| Compound | Symmetry | System | Method | Remark | Result | experiment |
|---|---|---|---|---|---|---|
| W6Ag | - | (110) slab, about 8 Å thick ({521} on the underlying cubic axes) | DFT-LDA | - | density of states within about 0.2 eV of the Fermi level 0.867 states/eV per atom | - |
| TaP | I41md | S substituting for P, 1 in 18 | HSE06 hybrid DFT | doubtful: it includes the strain energy of another functional's geometry | substitution energy 0.16 eV | - |
| ordered RbCuMnTe1.5S0.5 | C2, #5 | - | PET-OMat-S (machine-learned potential) | not the ground state | energy of formation -0.53 eV per atom | - |
| Mg2SbPO6 | Cmcm, #63 | - | HSE06 hybrid DFT | - | density 4.055 g/cm³; mean distance to the nearest neighbour 1.778 Å; lattice constant a 7.801 Å; lattice constant b 11.97 Å; lattice constant c 5.214 Å; mean distance from Sb to its 4 nearest neighbours 2.096 Å | - |
| AgBC4N4 | P-43m, #215 | silver-site ruthenium, 1 in 4 | r2SCAN+rVV10 | - | net spin moment of the cell 3 μB; largest spin moment on one atom 1.847 μB | - |
| Nb2Se3 | - | niobium-site antimony (site 1 of 2) in a sheet, 1 in 14 | HSE06 hybrid DFT | doubtful: the average over energy may be far from the value at the Fermi level itself, and can even change the other way | density of states within about 0.4 eV of the Fermi level 0.194 states/eV per atom | - |
| Pb4SnSSe4 | C2/m | - | HISS | - | theoretical smallest direct gap 0.643 eV | - |
| Ir3Pt | R-3m | (11-20) surface, 8.2 Å film | HSE06 hybrid DFT | doubtful: it includes the strain energy of another functional's geometry | surface energy 2.89 J/m² | - |
| TaRu5Si4(110) surface | P4/mmm, #123 | 6.2 Å film | HSE06 hybrid DFT | doubtful: it includes the strain energy of another functional's geometry | surface energy 2.19 J/m² | - |
| Ta2BSe2 | - | selenium-site tellurium in a sheet, 1 in 14 | r2SCAN meta-GGA | - | density of states within about 0.4 eV of the Fermi level 0.316 states/eV per atom | - |
| KNaPH | P3m1 | (11-20) surface, 12.4 Å film | r2SCAN meta-GGA | - | surface energy 0.39 J/m² | - |
| SrTeO4(010) surface | P2/c, #13 | 12.1 Å film | HSE06 hybrid DFT | - | theoretical band gap 3.88 eV | - |
| MgScAu2Si2 | P-6m2, #187 | neutral gold-on-scandium antisite defect, 24-atom cell | DFT (PBEsol) | - | density of states within about 0.4 eV of the Fermi level 0.299 states/eV per atom | - |
| YIn6 | P4/nbm, #125 | - | DFT-LDA | - | density of states within about 0.4 eV of the Fermi level 0.295 states/eV per atom | - |
| NiCu5 | Amm2 | neutral Cu vacancy (site 1 of 5), 36-atom cell | HISS | - | density of states within about 0.4 eV of the Fermi level 0.256 states/eV per atom | - |
| Mg2Cd2S3Se | Cm | (010) surface, 10.3 Å film | r2SCAN+D3(BJ)-ATM | - | ionization potential 6.30 eV | - |
| InGa2P2As | P3m1, #156 | arsenic-site carbon (site 2 of 2), 1 in 6 | GAM | doubtful | substitution energy 3.33 eV | - |
| VNi2Al | P4/mmm | (110) surface, 5.6 Å film | HSE06 hybrid DFT | doubtful: the cells may be in different spin or electronic states, so their differences needn't come from the stated change | work function 4.56 eV | - |
| Rh3Sn | Pm-3m, #221 | - | PBEsol+DMFT | - | largest lasting moment of a d shell in the paramagnet 0.096 μB; largest instantaneous moment of a d shell 1.231 μB; mass enhancement of the quasiparticles 1.181 | - |
| ordered MoS1.25Se0.75 | P3m1, #156 | neutral selenium-site vacancy (site 3 of 3), 36-atom cell | r2SCANh | - | theoretical widest gap near the Fermi level 0.400 eV; theoretical gap between filled and empty levels 0.400 eV | - |
| MgZn6O7 | R3, #146 | neutral zinc-site vacancy (site 1 of 2), 28-atom cell | vdW-DF2 | doubtful: the moment doesn't fit the electron count, so bands are partly filled on this k-mesh | net spin moment of the cell 1.867 μB; largest spin moment on one atom 0.219 μB | - |
| BaNi4O8 | R-3m, #166 | - | r2SCAN meta-GGA | - | density of states within about 0.4 eV of the Fermi level 0.491 states/eV per atom; spin polarisation near the Fermi level 85.55 %; largest spin moment on one atom 1.079 μB | - |
| wurtzite-derived MgGeN2 | - | germanium-site iridium, 1 in 8 | r2SCAN meta-GGA | - | theoretical widest gap near the Fermi level 0.743 eV; theoretical gap between filled and empty levels 0.659 eV | MgGeN2 (Pna21): band gap 4.28 eV (film, optical transmittance) |
| ordered HfSe0.5S0.5Te | C2/m, #12 | - | r2SCAN+D3(BJ) | - | energy of formation -1.34 eV per atom | - |